Task: estimate the N12-SX result for RhIn2 (P4/mmm).
Answer: average DOS within approximately ±0.2 eV of the Fermi level 0.364 states/eV per atom and mean Fermi velocity ⟨v_F⟩ 9.612 10⁵ m/s

Q: What does DFT-r2SCAN give for AlPd3 (I4/mcm)?
A: The enthalpy of formation is -0.65 eV per atom.

Task: estimate the HSE12 result for ordered Ti0.5Hf0.5Zn2 (F-43m) (on the lattice of TiNbZn4).
Answer: computed band gap 0.00 eV

Task: estimate the DFT-r2SCAN result for CaIrCoSi2 (I-4m2).
Answer: lowest optical phonon frequency at Γ (imaginary shown as negative) 179.9 cm-1

Task: estimate the rigid-ion Morse (force field) result for Al2Zn2O5 (Ima2) (remark: without LO-TO splitting).
Answer: top zone-centre optical mode 913 cm-1

Task: estimate the DFT (LDA) result for CaAg4Sb2 (R-3m).
Answer: average DOS within approximately ±0.2 eV of the Fermi level 0.171 states/eV per atom

Q: What does DFT-HSE06 give for Pd2VTa (P4mm)?
A: The average DOS within approximately ±0.2 eV of the Fermi level is 0.656 states/eV per atom and the mean Fermi velocity ⟨v_F⟩ is 3.583 10⁵ m/s.

Q: What does SevenNet-0+D3(BJ) (machine-learned potential) give for Na2KSbO4 (I-42m)?
A: The elastic constant C44 is 17.18 GPa, the VRH Poisson's ratio is 0.308, the isotropic aggregate V_P is 4.087 km/s, the isotropic aggregate V_S is 2.152 km/s and the θ_D from elastic constants is 282.2 K.

Task: estimate the DFT-PBEsol result for AlAu6Mo (P4/mmm) (remark: not the ground state).
Answer: enthalpy of formation 0.11 eV per atom

Q: What does DFT-r2SCAN give for SnGeSiO6 (P312) (-1.5% biaxial strain in the (0001) plane)?
A: The ε_⊥ (normal to the (0001) plane) is 1.209 %.

Task: estimate the BEEF-vdW result for AuAgPt8 (P2/m).
Answer: enthalpy of formation 0.01 eV per atom

Q: What does vdW-DF3-opt2 give for PdAg3 (I4/mmm)?
A: The V/N is 16.5 Å³/atom.

Q: What does DSH give for PbSrO3 (C2/m)?
A: The computed minimum vertical band gap is 3.594 eV.
When PbSrO3 (Pnma) is measured, the band gap is 1.76 eV (optical).

Q: What does PET-OMat-S (machine-learned potential) give for GaRuSc (P-62m)?
A: The G_H is 48.30 GPa, the Young's modulus (Voigt–Reuss–Hill average) is 129.2 GPa, the elastic constant C11 is 202.7 GPa, the elastic constant C12 is 117.6 GPa, the elastic constant C13 is 101.1 GPa and the elastic constant C33 is 164.0 GPa.

Task: estimate the DFT-PBEsol result for ordered Sn0.375Si0.125Ge0.5 (Pm).
Answer: V/N 26.6 Å³/atom

Task: estimate the r2SCAN+SOC result for In2ScNaCl6 (R3).
Answer: V/N 27.4 Å³/atom